Formula & Space group & Case & Method & Result & experiment \\
\hline
ilmenite CdTiO3 & R-3 & - & HSE06 & calculated energy band gap 4.7 eV & CdTiO3 (R-3): band gap 4.0 eV (film, 151.04 nm, UV-Vis transmission) \\
Mg2CdSe3 & Cmc21 & - & r2SCAN+U, scaled to measurement & Mn²⁺ luminescence energy from r2SCAN+U 2.35 eV & - \\
Cu3InTe4 & I-42m & neutral Cu vacancy & r2SCAN+rVV10 & total magnetic moment difference (cell with one vacancy minus perfect cell) 0.00 Bohr magnetons & - \\
monoclinic La4Ge5Si2 (112) & P2/m, monoclinic & - & r²SCAN & surface energy σ 0.8 J/m2 & - \\